Calculated properties

| formula | space group | system | experiment | method | remark | result |
|---|---|---|---|---|---|---|
| Co3NiAl2 | Amm2 | - | - | PBE | - | DOS near EF (about ±0.2 eV) 0.883 states/eV per atom; spin polarization ratio near the Fermi energy -60.50 %; maximum site-projected spin moment 1.587 Bohr magnetons |
| MgHgSeTe | R3m | -4.5% uniaxial strain along [1-100] | - | MACE-MPA-0 (machine-learned potential) | - | lowest Γ-point phonon frequency excluding acoustic modes (imaginary reported as negative) 34.90 cm⁻¹ |
| nickel monosilicide (NiSi) | P63/mmc | relaxed from the NiAs structure type | NiSi (Pnma): volume 12.09 Å³/atom (diffraction) | PBE | - | average volume per atom 12.9 Å³ per atom |
| CdZnS2 | P3m1 | - | - | HSE06 | - | theoretical direct band gap 2.523 eV |
| TiGaAl | I41md | +1% uniaxial strain along [001] | - | PET-OMAD-S (machine-learned potential) | - | average volume per atom 15.3 Å³ per atom |
| W4Se5Te3 | Cm | +1.6% biaxial strain in the (100) plane | - | rev-vdW-DF2 | doubtful | electron effective mass m* 0.50 m0 |
| HfTiI8 | P2 | uniaxial strain ∥ [010]: +0.5% | - | PBE+D3(BJ) | - | unit cell dimension a 6.891 Å; cell parameter along the b axis 8.281 Å; lattice parameter c 7.046 Å; volumetric mass density 5.392 g/cc; average nearest-neighbor distance 2.713 Å; shortest I–neighbor distance in the first coordination shell 2.583 Å |
| TaNbO5 | I4mm | - | - | LDA | - | theoretical direct band gap 1.252 eV |
| Ta2NbCrN4 | P3m1 | (0001) biaxial strain, ε = +2.4% | - | AM05 | doubtful | average volume per atom 12.3 Å³ per atom |
| Hf2ZrGeO8 | Cm | - | - | r2SCAN | - | avg. NN distance at the Zr site (6 neighbors) 2.119 Å |
| orthorhombic iron tetraboride | - | - | - | WC | - | formation energy from the elements -0.23 eV atom⁻¹ |
| α-beryllia | - | uniaxial strain ∥ [0001]: -1.6% | unstrained BeO (P63mc): volume 6.90 Å³/atom (diffraction) | Tersoff (force field) | - | average volume per atom 7.3 Å³ per atom |
| Cd3Y2In3 | P-6m2 | - | - | PBEsol | - | average volume per atom 25.8 Å³ per atom |
| HfSnSSe3 | P3m1 | - | - | GW (G0W0 from LDA) | - | theoretical direct band gap 1.635 eV |
| CdSn3O4 | - | two-dimensional (2D) nanosheet, uniaxial strain of +2% in the sheet plane, transverse to the shortest primitive vector, no Poisson relaxation | - | GLLB-SC | - | theoretical band gap 3.59 eV |
| NaCrSe2 | C2/m | - | - | PBE | not the ground state | unit cell dimension a 6.458 Å; cell parameter along the b axis 3.773 Å; lattice parameter c 7.246 Å; volumetric mass density 4.599 g/cc; average nearest-neighbor distance 2.675 Å; β (conventional cell) 107.7 deg |
| InSb3S6 | R3m | - | - | vdW-DF-C09 | - | theoretical band gap 0.42 eV |
| magnesium silicon nitride (MgSiN2) | P3m1 | - | MgSiN2 (Pna21): smallest direct gap 6.35 eV (film, optical transmittance) | GW (G0W0 from PBE) | - | theoretical direct band gap 2.808 eV |
| MgCo2O3 | P3m1 | 16 GPa | - | PBEsol | - | unit cell dimension a 3.120 Å; lattice parameter c 7.174 Å; volumetric mass density 5.220 g/cc; average nearest-neighbor distance 1.861 Å; avg. NN distance at the Co site (4 neighbors) 1.871 Å |
| SnGe2S3 | I4/mmm | - | - | PBE | without LO-TO splitting | ω_max(Γ) 216 cm⁻¹ |
| ideal β-cristobalite silicon dioxide | - | - | - | WC | doubtful | directional harmonic mean hole mass ⟨1/mh*⟩⁻¹ 1.554 m0 |
| Sr2ZrTiO6 | Pmm2 | - | - | rigid-ion Morse (force field) | doubtful | average volume per atom 13.3 Å³ per atom |
| Sn2Ge2Se3Te | P4/mmm | - | - | HSE06 | - | theoretical band gap 0.00 eV |
| CdGeAs4N2 | P-6m2 | - | - | PBEsol | - | unit cell dimension a 2.953 Å; lattice parameter c 17.48 Å; volumetric mass density 6.451 g/cc; average nearest-neighbor distance 2.461 Å |
| stannic oxide (SnO2) | I4/m | uniaxial strain ∥ [001]: +1.6% | - | PBE | - | mean strain normal to the load axis -0.507 % |
| Ti2W2MoS10 | - | sheet, on the lattice of Nb2W2MoS10 | - | optB88-vdW | - | EA 6.25 eV |
| PdAg2 | Immm | at 3 GPa | - | PBE | - | unit cell dimension a 2.879 Å; cell parameter along the b axis 4.002 Å; lattice parameter c 8.569 Å; volumetric mass density 10.84 g/cc; average nearest-neighbor distance 2.835 Å; shortest Ag–neighbor distance in the first coordination shell 2.831 Å |
| Y3MnNi5 | R-3 | - | - | PBE | - | formation energy from the elements -0.29 eV atom⁻¹ |
| Co2ReGa | Fm-3m | - | - | PBEsol | - | volumetric mass density 12.69 g/cc; average nearest-neighbor distance 2.514 Å; unit cell dimension a 5.806 Å; avg. NN distance at the Re site (8 neighbors) 2.514 Å |
| HgMgSnSe2S2 | C2 | - | - | PET-OMAD-S (machine-learned potential) | - | lowest Γ-point phonon frequency excluding acoustic modes (imaginary reported as negative) 41.18 cm⁻¹ |
| beta-gallium monosulfide | - | - | volume 21.57 Å³/atom (diffraction) | PBE+D4 | - | average volume per atom 21.2 Å³ per atom |
| La4N2O3 | Pnnm | - | - | SevenNet-l3i5 (machine-learned potential) | - | formation energy from the elements -2.44 eV atom⁻¹ |